Computed values

1. sodium peroxide (Na2O2) (P-62m): HSEsol calculated VBM–CBM gap 4.03 eV
2. zero-dimensional perovskite tetracesium lead hexabromide, using the r2SCAN-rVV10 relaxed structure: G0W0 from PBE calculated VBM–CBM gap 5.96 eV; vs measured: optical gap 3.9 eV (Pb2+ A-band transition energy)